Calculated properties

| formula | space group | system | method | remark | calculated band gap [eV] | lab value |
|---|---|---|---|---|---|---|
| CsSnS₃ | P-1, #2 | (110) facet, film thickness 10.8 Å | HISS | - | 3.5 | bulk CsSnS3 (triclinic, P-1): band gap = 2.44 eV |
| ZrNb2CrC4 | R3m | - | r2SCAN | - | 0.0 | - |
| Ge₆SiC | Cm, #8 | - | HISS | - | 0.0 | - |
| RhSbSe4 | C2/m | - | HISS+SOC | - | 0.8 | - |
| AgCrP2S6 | P2/c | sheet, 2 layers | HSE03 | not the ground state | 2.0 | bulk AgCrP2S6 (P2/c): optical gap = 1.32 eV (300 K, absorption onset from transmission and reflection) |
| ordered In₀.₄Ga₀.₄Al₀.₂P₀.₈Sb₀.₂ | Pm, #6 | - | PBEsol+D3(BJ) | - | 0.0 | - |
| Ta₈Nb₃ | C2/m, #12 | (110) facet, film thickness 4.4 Å | PBEsol | - | 0.0 | - |
| Pt₄Pd₅Zn₄ | I4/m, #87 | - | r2SCAN | - | 0.0 | - |
| Hg2Zn3Se5 | Imm2 | - | PBEsol | doubtful: the gap is so narrow that the bands may be crossed or inverted | 0.1 | - |
| RhNbO4 | P2/c | (010) surface, 5.7 Å film | HISS | - | 3.6 | - |
| Y₂CuGa | Fm-3m, #225 | (110) facet, film thickness 7.4 Å | HSE06 | - | 0.0 | - |
| PdZn₅ | P-62m, #189 | (10-10) facet, film thickness 12.2 Å | PBEsol | - | 0.0 | - |
| GeSc2Te4 | I-4m2 | (100) surface, 5.9 Å film | LDA | - | 0.8 | - |
| MgLaCuP2 | P3m1 | (11-20) surface, 8.2 Å film | HSE06 | - | 1.4 | - |
| TaSn | P213 | (001) surface, 13.5 Å film | HSE06 | - | 0.0 | - |
| ordered Mg₀.₂Hg₀.₈S₀.₂Se₀.₈ | Cm, #8 | - | N12 | - | 0.0 | - |
| NiAuSn₂ | Pmmn, #59 | (001) facet, film thickness 9.0 Å | HSE06 | - | 0.0 | - |
| SrCaHgP₂ | Cmc2₁, #36 | (100) facet, film thickness 8.5 Å | sX-LDA | - | 0.9 | - |
| CrPd₄ | I4/m, #87 | - | HISS | not the ground state | 0.0 | - |
| Cs₂MnBr₆ | - | (111) thin film, thickness: approx. 12 Å, indexing: ordered cell, substitution: Tl for outermost Cs | N12-SX | - | 1.9 | - |
| FeGeOSe | Pca2₁, #29 | ultrathin sheet, 2-layer-thick film | HSEsol | not the ground state; doubtful: the cells may differ in a second way, such as a distortion that only some of them made, so their differences needn't come from the stated change | 1.3 | - |
| Ba2Cu2O3 | - | (100) film, about 13 Å thick (on the ordered crystal's own axes), with Sr for the outermost Ba | HSE06 | - | 3.2 | - |
| SrAg₂Zn₂ | P4/nmm, #129 | (100) facet, film thickness 4.5 Å | HSE06 | - | 0.0 | - |
| LiCuIn4P2S4 | Pmn21 | - | PBEsol | - | 0.2 | - |
| SnH₂F₂ | P2₁, #4 | ultrathin sheet, 2-layer-thick film | rVV10 | - | 3.9 | - |
| ordered CdSnP₀.₅As₁.₅ | C2, #5 | - | TPSSh | - | 0.4 | - |
| In₃N₂P | Imm2, #44 | (100) facet, film thickness 7.4 Å | HSE06 | - | 1.4 | - |
| ordered CsAuI₁.₇₅Br₁.₂₅ | Cmm2, #35 | - | B3LYP | doubtful: the cells may differ in a second way, such as a distortion that only some of them made, so their differences needn't come from the stated change | 1.1 | - |
| RbO₄Br | Pnma, #62 | - | N12-SX | - | 5.9 | - |
| CaPdAgSi₂ | I-4m2, #119 | (100) facet, film thickness 8.4 Å | rMS-RPBEl | - | 0.0 | - |
| ScAgGe | P-6m2 | (11-20) surface, 6.5 Å film | vdW-DF-cx | - | 0.0 | - |
| Ta2W3Mo2 | R-3m | - | PBEsol+DMFT | - | 0.0 | - |